Calculated properties

According to r2SCAN, HfPd2Zn (No. 123) has a volume of 16.2 Å³/atom.
According to r2SCAN+rVV10, BaAu2Bi2 (I4/mmm) has a volume of 28.5 Å³/atom.
At the r2SCAN level, Ce3Tl5 (No. 63) shows a volume of 29.3 Å³/atom.
According to r2SCAN+rVV10, Ba2MgIn2Bi4 (No. 12) has a volume of 33.4 Å³/atom.
According to r2SCAN, InRhSbO6 (No. 163) has a volume of 11.8 Å³/atom.
According to r2SCAN+U, NaMgFeF6 (No. 150) has a volume of 12.2 Å³/atom.
At the r2SCAN+U level, AgNiRuF6 (No. 163) shows a volume of 14.1 Å³/atom.
At the r2SCAN level, Y2RhIrGe2 (Pmc21) shows a volume of 18.7 Å³/atom.
At the r2SCAN level, LaGaSn (No. 156) shows a volume of 27.1 Å³/atom.
At the r2SCAN+U level, BeNiGe2O6 (No. 15) shows a volume of 10.8 Å³/atom.
At the r2SCAN+rVV10 level, C13H17BCl2N2 (No. 9) shows a volume of 9.7 Å³/atom.
According to r2SCAN, TiIrZn (No. 164) has a volume of 14.5 Å³/atom.
At the r2SCAN level, RbBi(SeO4)2 (No. 147) shows a volume of 17.9 Å³/atom.
According to r2SCAN, GeSi (P-3m1) has a volume of 21.4 Å³/atom.
According to r2SCAN, Lu2ZnS4 (Pnma) has a volume of 22.7 Å³/atom.
At the r2SCAN+rVV10 level, MgIn2Te4 (No. 121) shows a volume of 35.1 Å³/atom.
According to r2SCAN+rVV10, Tl3La2BiSe6 (No. 12) has a volume of 31.0 Å³/atom.
According to r2SCAN+rVV10, Sr2GaAlSe5 (No. 36) has a volume of 25.1 Å³/atom.
At the r2SCAN level, K2Hf(IO3)6 (No. 148) shows a volume of 16.0 Å³/atom.
At the r2SCAN level, Ti3Fe8In (R3m) shows a volume of 13.6 Å³/atom.
At the r2SCAN level, NbIr (Pmma) shows a volume of 15.9 Å³/atom. Measurements on NbIr (P4/mmm) find a volume of 15.65 Å³/atom (diffraction).
According to r2SCAN+rVV10, SrYBr5 (No. 11) has a volume of 31.9 Å³/atom.
At the r2SCAN level, LaScAu4Zn2 (R-3m) shows a volume of 19.9 Å³/atom.
According to r2SCAN, MgCu4Sn-type PrMgNi4 has a volume of 14.7 Å³/atom.